Task: estimate the DFT-PBE result for tetragonal ordered LiTa$_{0.5}$Nb$_{0.5}$O$_3$ [P4/m].
Answer: shear modulus (Hill average) 99.20 GPa, Young's modulus (Hill average) 243.0 GPa, elastic constant C11 237.9 GPa, elastic constant C12 104.6 GPa and elastic constant C13 49.96 GPa

Task: estimate the MEAM (force field) result for rhombohedral NiCu$_4$ [R-3m].
Answer: shear modulus (Hill average) 58.49 GPa, Young's modulus (Hill average) 155.4 GPa, elastic constant C11 253.5 GPa, elastic constant C12 110.6 GPa, elastic constant C13 89.02 GPa and elastic constant C33 271.6 GPa

Q: What does PET-OMat-S (machine-learned potential) give for orthorhombic Ta$_3$NiC$_4$ [Immm]?
A: The shear modulus (Hill average) is 143.3 GPa, the Young's modulus (Hill average) is 370.0 GPa, the Poisson's ratio (Hill average) is 0.291, the longitudinal speed of sound in a polycrystal is 6.128 km/s, the transverse speed of sound in a polycrystal is 3.328 km/s and the elastic Debye temperature is 506.1 K.

Q: What does PET-OMat-S (machine-learned potential) give for orthorhombic HfMnGa$_2$ [Cmmm]?
A: The shear modulus (Hill average) is 38.33 GPa, the Young's modulus (Hill average) is 101.2 GPa, the Poisson's ratio (Hill average) is 0.319, the longitudinal speed of sound in a polycrystal is 3.908 km/s, the transverse speed of sound in a polycrystal is 2.013 km/s and the elastic Debye temperature is 264.3 K.

Q: What does MACE-MPA-0 (machine-learned potential) give for orthorhombic LiInTe$_2$ [Imma]?
A: The shear modulus (Hill average) is 14.18 GPa, the Young's modulus (Hill average) is 36.57 GPa, the highest zone-centre vibration of the computed cell is 207.4 cm⁻¹, the energy relative to the R-3m order is 23.15 meV/atom, the Poisson's ratio (Hill average) is 0.289 and the longitudinal speed of sound in a polycrystal is 2.924 km/s.

Task: estimate the PET-MAD-S 1.6 (machine-learned potential) result for monoclinic Nb$_3$CN$_2$ [C2/m].
Answer: shear modulus (Hill average) 125.2 GPa, Young's modulus (Hill average) 323.4 GPa, Poisson's ratio (Hill average) 0.291, longitudinal speed of sound in a polycrystal 7.279 km/s, transverse speed of sound in a polycrystal 3.952 km/s and elastic Debye temperature 590.2 K

Task: estimate the PET-OMAD-S (machine-learned potential) result for monoclinic Ga$_7$P$_4$As$_3$ [Cm].
Answer: shear modulus (Hill average) 41.66 GPa and Young's modulus (Hill average) 104.7 GPa

Q: What does CHGNet 0.3.0 (machine-learned potential) give for tetragonal AuTa [P4/mmm]?
A: The shear modulus (Hill average) is 22.38 GPa, the Young's modulus (Hill average) is 64.50 GPa, the elastic constant C11 is 212.8 GPa, the elastic constant C12 is 162.1 GPa, the elastic constant C13 is 174.3 GPa and the elastic constant C33 is 194.7 GPa.

Task: estimate the MACE-MPA-0 (machine-learned potential) result for Fe3PtNi4 [P4/mmm].
Answer: shear modulus (Hill average) 88.61 GPa, Young's modulus (Hill average) 231.9 GPa, elastic constant C11 341.7 GPa, elastic constant C12 93.47 GPa, elastic constant C13 159.4 GPa and elastic constant C33 316.2 GPa

Q: What does SevenNet-l3i5 (machine-learned potential) give for tetragonal NiF$_2$ [P4$_2$/mnm] (constrained to the MnF$_2$ lattice)?
A: The shear modulus (Hill average) is 28.07 GPa, the Young's modulus (Hill average) is 72.98 GPa, the Poisson's ratio (Hill average) is 0.300, the longitudinal speed of sound in a polycrystal is 5.031 km/s, the transverse speed of sound in a polycrystal is 2.689 km/s and the elastic Debye temperature is 372.9 K.
Experimentally, unstrained NiF2 (rutile, P42/mnm) has a shear modulus of 45.9 GPa (300 K, Hill average from single-crystal elastic constants, ultrasonic pulse), a Poisson's ratio of 0.331 (300 K, Hill average from single-crystal elastic constants, ultrasonic pulse), a longitudinal speed of sound of 6.147 km/s (300 K, isotropic Hill average from single-crystal elastic constants, ultrasonic pulse), a transverse speed of sound of 3.088 km/s (300 K, isotropic Hill average from single-crystal elastic constants, ultrasonic pulse) and a Debye temperature of 461.9 K (300 K, from elastic constants, from Hill average sound velocities at room temperature, ultrasonic pulse).

Q: What does PET-OMat-S (machine-learned potential) give for trigonal SnSi$_5$C$_6$ [P3m1]?
A: The shear modulus (Hill average) is 155.2 GPa, the Young's modulus (Hill average) is 363.0 GPa, the elastic constant C11 is 396.4 GPa, the elastic constant C12 is 86.10 GPa, the elastic constant C13 is 51.27 GPa and the elastic constant C33 is 479.1 GPa.

Q: What does MACE-MPA-0 (machine-learned potential) give for tetragonal K$_3$Mo$_2$OBr$_{10}$ [I4/mmm]?
A: The shear modulus (Hill average) is 3.83 GPa, the Young's modulus (Hill average) is 10.36 GPa, the elastic constant C11 is 17.24 GPa, the elastic constant C12 is 5.17 GPa, the elastic constant C13 is 10.67 GPa and the elastic constant C33 is 22.22 GPa.

Task: estimate the PBE+D3(BJ) result for InGaPSb [R3m].
Answer: shear modulus (Hill average) 30.24 GPa, Young's modulus (Hill average) 77.09 GPa, elastic constant C11 104.2 GPa, elastic constant C12 36.92 GPa, elastic constant C13 29.19 GPa and elastic constant C33 114.3 GPa

Q: What does PET-OMat-S (machine-learned potential) give for hexagonal NbRu$_4$MoC$_6$ [P-6m2]?
A: The shear modulus (Hill average) is 124.7 GPa, the Young's modulus (Hill average) is 330.6 GPa, the elastic constant C11 is 465.4 GPa, the elastic constant C12 is 241.5 GPa, the elastic constant C13 is 182.8 GPa and the elastic constant C33 is 733.1 GPa.

Q: What does EAM (force field) give for orthorhombic Co$_3$Pt$_3$Ni$_2$ [Pmm2]?
A: The shear modulus (Hill average) is 57.14 GPa, the Young's modulus (Hill average) is 157.1 GPa, the Poisson's ratio (Hill average) is 0.375, the longitudinal speed of sound in a polycrystal is 4.375 km/s, the transverse speed of sound in a polycrystal is 1.957 km/s and the elastic Debye temperature is 285.2 K.

Task: estimate the SevenNet-l3i5 (machine-learned potential) result for orthorhombic Co$_2$PtSi$_6$ [Immm].
Answer: shear modulus (Hill average) 30.07 GPa and Young's modulus (Hill average) 84.62 GPa

Task: estimate the MACE-MPA-0 (machine-learned potential) result for trigonal Ba$_3$SnTa$_2$O$_9$ [P-3m1].
Answer: shear modulus (Hill average) 41.26 GPa, Young's modulus (Hill average) 109.7 GPa, elastic constant C11 183.4 GPa, elastic constant C12 74.35 GPa, elastic constant C13 81.05 GPa and elastic constant C33 133.0 GPa

Task: estimate the PET-MAD-S 1.6 (machine-learned potential) result for cubic Hf$_3$N$_4$ [I-43d].
Answer: shear modulus (Hill average) 39.20 GPa, Young's modulus (Hill average) 107.7 GPa, elastic constant C11 172.8 GPa, elastic constant C12 127.6 GPa, elastic constant C44 56.66 GPa and Poisson's ratio (Hill average) 0.374

Task: estimate the PET-OMat-S (machine-learned potential) result for YAg3B [Pm-3m].
Answer: shear modulus (Hill average) 31.09 GPa, Young's modulus (Hill average) 84.30 GPa, elastic constant C11 184.6 GPa, elastic constant C12 53.88 GPa, elastic constant C44 17.94 GPa and Poisson's ratio (Hill average) 0.356

Task: estimate the PET-OMat-S (machine-learned potential) result for orthorhombic Ag$_3$CuAu$_2$Sn$_2$ [Amm2].
Answer: shear modulus (Hill average) 11.31 GPa, Young's modulus (Hill average) 32.47 GPa, Poisson's ratio (Hill average) 0.435, longitudinal speed of sound in a polycrystal 2.951 km/s, transverse speed of sound in a polycrystal 1.001 km/s and elastic Debye temperature 127.7 K

Task: estimate the MACE-MPA-0 (machine-learned potential) result for rhombohedral Ta$_5$Hf$_3$C$_8$ [R-3m].
Answer: shear modulus (Hill average) 228.3 GPa, Young's modulus (Hill average) 562.4 GPa, elastic constant C11 638.0 GPa, elastic constant C12 188.7 GPa, elastic constant C13 212.9 GPa and elastic constant C33 639.4 GPa

Q: What does PET-OMAD-S (machine-learned potential) give for tetragonal Li$_2$CuS$_2$ [I-4]?
A: The shear modulus (Hill average) is 18.13 GPa, the Young's modulus (Hill average) is 48.36 GPa, the highest zone-centre vibration of the computed cell is 461.5 cm⁻¹ and the energy relative to the P-4m2 order with 67% unlike pairs is 31.87 meV/atom.

Q: What does DFT-PBEsol give for orthorhombic Y$_3$GaN$_4$ [Cmmm]?
A: The shear modulus (Hill average) is 90.90 GPa, the Young's modulus (Hill average) is 230.1 GPa, the Poisson's ratio (Hill average) is 0.266, the longitudinal speed of sound in a polycrystal is 6.824 km/s and the transverse speed of sound in a polycrystal is 3.856 km/s.

Q: What does PET-OMat-S (machine-learned potential) give for LiGaTe2 [R3m]?
A: The shear modulus (Hill average) is 10.47 GPa, the Young's modulus (Hill average) is 27.44 GPa, the elastic constant C11 is 45.60 GPa, the elastic constant C12 is 23.11 GPa, the elastic constant C13 is 10.96 GPa and the elastic constant C33 is 38.78 GPa.

Task: estimate the DFT-r2SCAN result for rocksalt SnTe [Fm-3m].
Answer: shear modulus (Hill average) 30.82 GPa, Young's modulus (Hill average) 75.02 GPa, elastic constant C11 126.7 GPa, elastic constant C12 2.93 GPa, elastic constant C44 18.54 GPa and Poisson's ratio (Hill average) 0.217
When it is measured, the shear modulus is 20.8 GPa (isotropic average of measured elastic constants), the Young's modulus is 51.2 GPa (ultrasonic pulse echo), the C11 is 109.3 GPa (298 K), the C12 is 7.5 GPa (298 K), the C44 is 11.33 GPa (rock salt, 300 K) and the Poisson's ratio is 0.267 (isotropic average of measured elastic constants).

Q: What does MACE-MPA-0 (machine-learned potential) give for orthorhombic Fe$_2$PdPt$_3$Ni$_2$ [Pmmm]?
A: The shear modulus (Hill average) is 87.81 GPa, the Young's modulus (Hill average) is 230.6 GPa, the Poisson's ratio (Hill average) is 0.313, the longitudinal speed of sound in a polycrystal is 4.814 km/s, the transverse speed of sound in a polycrystal is 2.512 km/s and the elastic Debye temperature is 349.4 K.

Q: What does MACE-MPA-0 (machine-learned potential) give for cubic CoAl [Pm-3m] (constrained to the RhAl lattice)?
A: The shear modulus (Hill average) is 66.16 GPa, the Young's modulus (Hill average) is 153.2 GPa, the elastic constant C11 is 141.2 GPa, the elastic constant C12 is 41.28 GPa, the elastic constant C44 is 79.87 GPa and the Poisson's ratio (Hill average) is 0.158.
Measurements on unstrained CoAl (B2, Pm-3m) find a Young's modulus of 294 GPa.

Q: What does MACE-MPA-0 (machine-learned potential) give for Sc4YInN6 [Pm]?
A: The shear modulus (Hill average) is 128.6 GPa, the Young's modulus (Hill average) is 310.5 GPa, the Poisson's ratio (Hill average) is 0.207, the longitudinal speed of sound in a polycrystal is 8.128 km/s, the transverse speed of sound in a polycrystal is 4.939 km/s and the elastic Debye temperature is 704.3 K.

Q: What does MACE-MPA-0 (machine-learned potential) give for cubic LiPd$_2$Sn [Fm-3m]?
A: The shear modulus (Hill average) is 28.65 GPa, the Young's modulus (Hill average) is 78.00 GPa, the elastic constant C11 is 105.6 GPa, the elastic constant C12 is 87.70 GPa, the elastic constant C44 is 59.17 GPa and the Poisson's ratio (Hill average) is 0.361.

Task: estimate the PET-OMat-S (machine-learned potential) result for HfCoNiSi2 [C2].
Answer: shear modulus (Hill average) 79.40 GPa, Young's modulus (Hill average) 207.4 GPa, highest zone-centre vibration of the computed cell 511.3 cm⁻¹ and energy relative to the I-4m2 order -7.042 meV/atom

Task: estimate the PET-MAD-S 1.6 (machine-learned potential) result for hexagonal Lu$_4$AsPSe$_3$ [P-6m2].
Answer: shear modulus (Hill average) 20.13 GPa, Young's modulus (Hill average) 54.96 GPa, elastic constant C11 112.2 GPa, elastic constant C12 76.73 GPa, elastic constant C13 24.88 GPa and elastic constant C33 136.7 GPa

Q: What does SevenNet-l3i5 (machine-learned potential) give for monoclinic ordered LiGa$_{0.5}$Al$_{0.5}$O$_2$ [C2/m]?
A: The shear modulus (Hill average) is 77.03 GPa, the Young's modulus (Hill average) is 194.2 GPa, the Poisson's ratio (Hill average) is 0.261, the longitudinal speed of sound in a polycrystal is 7.590 km/s, the transverse speed of sound in a polycrystal is 4.317 km/s and the elastic Debye temperature is 692.9 K.